Calculated properties

Ti2AuIn in P4/mmm by r2SCAN → Néel temperature 180 K, mean-field transition temperature TMF 329 K, Curie–Weiss θ 249 K
6H-SrMnO3 in P63/mmc by r2SCAN → Néel temperature 171 K, mean-field transition temperature TMF 290 K, energy width of the spin-wave spectrum 70 meV, maximum magnon velocity v_max 12 km/s [lab value: Néel temperature = 235 K (by magnetic susceptibility)]
Ti2VGa3 in Immm by r2SCAN → Néel temperature 225 K
Na2AgMgF6 in P21/c by r2SCAN → Néel temperature 0.95 K, mean-field transition temperature TMF 4.5 K